First-principles data

* TaNbCN (R3m), zirconium-for-niobium substitution (ZrNb), 1/7 substitution: DFT (PBEsol) substitution energy E_sub -1.18 eV
* ScYN2 (P3m1), cadmium-for-scandium substitution (CdSc) (site 2 of 3), 1/9 substitution: PET-OMat-S (machine-learned potential) substitution energy E_sub 5.55 eV
* BaPbV2Se6 (P-6m2): PET-OMat-S (machine-learned potential) ΔHf -0.82 eV atom⁻¹
* W2Mo2S3Se5 (P3m1): HSE03 theoretical largest spacing between adjacent energy levels near the Fermi level 0.929 eV, theoretical E_gap (HOMO-LUMO) 0.929 eV
* Ni2Cu3(110) slab (I4/mmm), 3.5 Å thick layer: DFT (PBEsol) surface energy per unit area 2.15 J m⁻²
* CdTe(110) slab, 13.6 Å thick layer: DFT (r2SCAN) CBM depth below vacuum 3.89 eV [measured: CdTe (F-43m): electron affinity = 4.28 eV]
* Bi3Y2LuO9 (P31m): SevenNet-0 (machine-learned potential) cell volume per atom 14.6 Å³ per atom
* HfTiB2(100) slab (Pmn2_1), 9.4 Å thick layer: PET-OMat-S (machine-learned potential) surface energy per unit area 2.82 J m⁻²
* HfZrO4(001) slab (P2_1), 10.4 Å thick layer: PET-OMAD-S (machine-learned potential) surface energy per unit area 2.26 J m⁻²
* Cd2MgSe3(100) slab (I-4m2), 10.7 Å thick layer: DFT (PBEsol) nearest-neighbor distance averaged over all atoms 2.574 Å, extent of the slab's atomic coordinates along the surface normal 8.973 Å, smallest interatomic separation 2.509 Å
* GaAlAsSb (R3m), (11-20) surface, 6.3 Å film: DFT (LDA) IP 5.04 eV
* CdSiCl6 (R3), ultrathin sheet, 2 monolayers: rev-vdW-DF2 nearest-neighbor distance averaged over all atoms 2.292 Å, thickness t measured between outermost atomic centres 8.356 Å, average spacing between neighboring layers 5.694 Å
* Cu(110) slab, 5.0 Å thick layer: DFT (PBE) (remark: doubtful) electronic DOS in a window of about ±0.2 eV centered on the Fermi energy 0.375 states/eV per atom
* Ti4Ga3Al (Pmmm), Sn substituting for Ga (site 1 of 3), 1 in 12: DFT (PBEsol) electronic DOS in a window of about ±0.4 eV centered on the Fermi energy 0.749 states/eV per atom
* wurtzite MgTe(10-10) slab (P6_3mc), 11.9 Å thick layer: DFT (PBE) IP 5.84 eV
* Nb2WMo2 (I4/mmm): MACE-MPA-0 (machine-learned potential) bulk modulus 273 GPa
* Ge15Si (Pm), neutral Si-on-Ge antisite (site 8 of 15), 32-atom cell: DFT (PBEsol) mean outward displacement of first-shell atoms from the defect site -0.036 Å, largest host-atom relaxation distance 0.044 Å
* TlGaTeS (R3m): r2SCAN+SOC density of states at the Fermi energy 0.145 states/eV per atom
* SnGeSTe (R3m): DFT (PBE) unit cell dimension a 4.172 Å, c-axis lattice parameter 21.46 Å
* Cs2NaYF6 (Fm-3m): DFT (PBE) unit cell dimension a 9.203 Å [measured: a = 9.057 Å (powder X-ray diffraction)]
* CdZnO2 (P3m1), neutral vacancy on the oxygen sublattice (VO) (next to 4 Zn), 32-atom cell, chemical potentials of the pure elements: DFT (PBE) defect formation enthalpy ΔHf 3.75 eV
* SnSi2CGe2 (P3m1), boron-for-carbon substitution (BC), 1/4 substitution: PET-OMAD-S (machine-learned potential) substitution energy E_sub -0.68 eV
* Fe4Co(001) slab (I4/mmm), 21.4 Å thick layer: DFT (PBE) total magnetic moment per atom 2.43 μ_B/atom
* zinc-blende SiGe (F-43m), carbon-for-silicon substitution (CSi), 1/16 substitution: DFT (PBE) theoretical largest spacing between adjacent energy levels near the Fermi level 0.264 eV, theoretical E_gap (HOMO-LUMO) 0.264 eV [measured: Si0.5Ge0.5 (alloy, amorphous): optical gap = 1.43 eV (film, hydrogenated a-Si,Ge:H, about 50 at.% Ge, magnetron sputtered, Tauc plot)]
* In2AlAs3 (Cm): DFT (PBEsol) theoretical largest spacing between adjacent energy levels near the Fermi level 0.287 eV, theoretical E_gap (HOMO-LUMO) 0.287 eV
* Ni3Fe, (111) film, about 8 Å thick, with Co for the outermost Ni: DFT (PBEsol) work function 5.18 eV
* MnP-type NiSi(100) slab (Pnma), 5.1 Å thick layer: DFT (PBEsol) work function 4.96 eV [measured: NiSi (Pnma): work function = 4.84 eV (approximate value)]
* HfTi2ZrO8 (P422): PBEsol+U cell volume per atom 10.4 Å³ per atom
* ZrTiCS (R3m): PET-MAD-S 1.6 (machine-learned potential) shear modulus (VRH average) 109.1 GPa, Hill Young's modulus EH 266.8 GPa, C11 291.5 GPa, C12 77.74 GPa, C13 99.16 GPa, C33 312.8 GPa
* Hf2ZrTiCl12 (P-31m): r2SCAN+D3(BJ) (remark: doubtful: the k-mesh, or the interpolation on it, may be too coarse) degree of spin polarisation around EF 64.81 %, highest spin moment of any atom 0.596 μB
* Ta2NbSi6 (C222), aluminum-for-silicon substitution (AlSi) (next to 3 Nb, 9 Si and 2 Ta), x_Al = 4.17%: DFT (r2SCAN) unit cell dimension a 4.789 Å, unit-cell edge length b 8.297 Å, c-axis lattice parameter 6.586 Å, ⟨dNN⟩ (dopant site, 14-fold coordination) 2.857 Å, relative change in volume per atom 0.495 %
* WMoO6 (P4/nmm), niobium-for-tungsten substitution (NbW), 1/4 substitution: DFT (PBEsol) (remark: doubtful: the moment doesn't fit the electron count, so bands are partly filled on this k-mesh) net magnetic moment of the simulation cell (spin only) 0.528 μB, highest spin moment of any atom 0.062 μB